We ran DFT (r2SCAN) on FeZrH6 [F-43m] and found that its mean atomic volume is 7.5 Å³ per atom.

We ran DFT (r2SCAN) on PdAu3Sn6 [P3m1] and found that its mean atomic volume is 23.6 Å³ per atom.

We ran r²SCAN+rVV10 on V2LuTl3O8 [P-3m1] and found that its mean atomic volume is 16.3 Å³ per atom.

When Ta5Ge3N [P63/mcm] is calculated with DFT (r2SCAN), the mean atomic volume is 14.9 Å³ per atom.

We ran r²SCAN+rVV10 on Au3Pd7Ac2 [R3m] (nonmagnetic calculation) and found that its mean atomic volume is 19.0 Å³ per atom.

We ran DFT (r2SCAN) on ThGdN2 [I41/amd] and found that its mean atomic volume is 16.4 Å³ per atom.

We ran r²SCAN+D4 on Al2O3 [Cmc21] and found that its mean atomic volume is 13.0 Å³ per atom. Measurements on Al2O3 (R-3c) find a volume of 8.47 Å³/atom (diffraction).

We ran DFT (r2SCAN) on Ba2RuP [P4/nmm] and found that its mean atomic volume is 35.9 Å³ per atom.

When La3Te4 [C2/m] is calculated with DFT (r2SCAN), the mean atomic volume is 39.3 Å³ per atom. Experiment gives La3Te4 (I-43d) a volume of 31.88 Å³/atom (diffraction).

We ran DFT (r2SCAN) on Ir2NpGe2 [P21/m] and found that its mean atomic volume is 18.1 Å³ per atom.

We ran r²SCAN+rVV10 on IrZrTe [P4/nmm] and found that its mean atomic volume is 21.4 Å³ per atom.

We ran DFT (r2SCAN) on ScCuSe2 [P3m1] and found that its mean atomic volume is 20.9 Å³ per atom.

When TaW2N2 [P63/mmc] is calculated with DFT (r2SCAN), the mean atomic volume is 11.6 Å³ per atom.

When FeLiSe4O10 [Pnc2] is calculated with r²SCAN+U, the mean atomic volume is 13.2 Å³ per atom.

We ran DFT-PBE on Pd2MgDy2 [P4/mbm] and found that its mean atomic volume is 22.4 Å³ per atom.

We ran hybrid DFT (HSE06) on ZnCdO2 [P3m1] and found that its mean atomic volume is 14.0 Å³ per atom.